First-principles data

According to r2SCAN+D4, CsSbSe2 (P2_1/c, #14) has a formation energy per atom of -0.83 eV/atom.

At the BEEF-vdW level, antifluorite Na2Se shows a formation energy per atom of -1.11 eV/atom. Experimentally, it has a formation enthalpy of -341.4 kJ/mol, or -1.179 eV/atom (298 K).

At the DFT-LDA level, TaCl5 (C2/m, #12) shows a formation energy per atom of -1.55 eV/atom. Measurements on it find a formation enthalpy of -205.05 kcal/mol, or -1.482 eV/atom (298 K, chlorination calorimetry).

According to vdW-DF-cx, marcasite-type RuP2 (Pnnm, #58) has a formation energy per atom of -0.66 eV/atom.

According to LAK, YTe3 (Cmcm, #63) has a formation energy per atom of -0.91 eV/atom.

According to B3LYP, monoclinic Ga2O3 has a formation energy per atom of -2.00 eV/atom. Experiment gives Ga2O3 (C2/m) a formation enthalpy of -1089.1 kJ/mol (β, monoclinic).

According to r2SCAN+D4, AgI (F-43m, #216) has a formation energy per atom of -0.28 eV/atom. Measurements on AgI (F-43m) find a formation enthalpy of -0.3233 eV/atom (zinc blende (γ)).

According to r2SCANh, half-Heusler YNiSb has a formation energy per atom of -1.05 eV/atom.

At the DFT (PBEsol) level, CeMoO4Cl (Pc) shows a formation energy per atom of -2.50 eV/atom.

According to B3LYP, Tl2Hg3S4 (C2/c, #15) (remark: it relaxed far from the starting structure) has a formation energy per atom of -0.27 eV/atom.

According to HSE06 hybrid DFT, alpha-BeSO4 has a formation energy per atom of -1.92 eV/atom. As measured, it has a formation enthalpy of -288.05 kcal/mol (α, 298 K).

At the r2SCAN meta-GGA level, cubic BaTiO3 (Pm-3m, #221) shows a formation energy per atom of -3.40 eV/atom. In experiments on BaTiO3 (P4mm), the formation enthalpy is -1659.8 kJ/mol (298 K).

According to r2SCAN+rVV10, corrected for spin-orbit coupling, CsGdHgSe3 (Cmcm, #63) has a formation energy per atom of -1.46 eV/atom.

According to DFT (PBEsol), Magnéli phase Ti4O7 has a formation energy per atom of -3.07 eV/atom. When Ti4O7 (P-1) is measured, the formation enthalpy is -3389.6 kJ/mol (298 K).

According to r2SCAN-L, D023 HfAl3 has a formation energy per atom of -0.41 eV/atom. Experimentally, it has a formation enthalpy of -148 kJ/mol (give or take 0.021, at 300 K, by direct drop calorimetry).

According to revTPSS, HfB2O5 (P2_1/c, #14) has a formation energy per atom of -2.83 eV/atom.

At the HSE06, corrected for spin-orbit coupling level, FeB-type YPt shows a formation energy per atom of -1.32 eV/atom. In experiments on it, the formation enthalpy is -208 kJ/mol (powder, direct synthesis calorimetry at 1473 K).

According to r2SCAN+rVV10, Rh2FeSn (I4/mmm, #139) has a formation energy per atom of -0.40 eV/atom.

At the revPBE+D3 level, rock-salt NbC shows a formation energy per atom of -0.61 eV/atom. In experiments on it, the formation enthalpy is -0.7286 eV/atom (fcc, 298 K).

At the HSE06+D3 level, ICl (P2_1/c, #14) shows a formation energy per atom of -0.21 eV/atom. When it is measured, the formation enthalpy is -8.4 kcal/mol (298 K).

At the r2SCAN+D4 level, B2 ZrIr shows a formation energy per atom of -0.83 eV/atom.

At the r2SCANh level, beta-Bi2Mo2O9 shows a formation energy per atom of -1.82 eV/atom.

At the r2SCAN meta-GGA level, delafossite CuCrO2 shows a formation energy per atom of -1.76 eV/atom. Experiment gives it a formation enthalpy of -670.8 kJ/mol (delafossite 3R, powder, 298 K, third-law analysis of literature emf data with measured heat capacity).

At the SCAN level, monoclinic Li2ZrO3 shows a formation energy per atom of -3.00 eV/atom. Experimentally, Li2ZrO3 (C2/c) has a formation enthalpy of -1757.3 kJ/mol (298 K).

According to r2SCAN+D3, Ba8Sn4S15 (Pca21) has a formation energy per atom of -1.75 eV/atom.

At the DFT-LDA level, Ca5(PO4)3F (P63/m) shows a formation energy per atom of -3.36 eV/atom. As measured, it has a formation enthalpy of -13744 kJ/mol for Ca10(PO4)6F2, or -3.3916 eV/atom (fluoroapatite, single crystal, 298 K).

At the optB86b-vdW level, Ta4AlC3 (P63/mmc) shows a formation energy per atom of -0.64 eV/atom.

According to DFT (PBE), C14 ZrAl2 has a formation energy per atom of -0.54 eV/atom. In experiments on ZrAl2 (P63/mmc), the formation enthalpy is -162 kJ/mol (Knudsen effusion).

According to DFT-LDA, cubic Laves phase NbCr2 has a formation energy per atom of -0.02 eV/atom. Experiment gives it a formation enthalpy of -5 kcal/mol (298 K).

According to r2SCAN meta-GGA, CaFe2O4-type SrIn2O4 has a formation energy per atom of -2.24 eV/atom.

At the r2SCANh level, HfAu (P4/nmm, #129) shows a formation energy per atom of -0.59 eV/atom.

According to rev-vdW-DF2, Re2C (P6_3/mmc, #194) has a formation energy per atom of -0.09 eV/atom.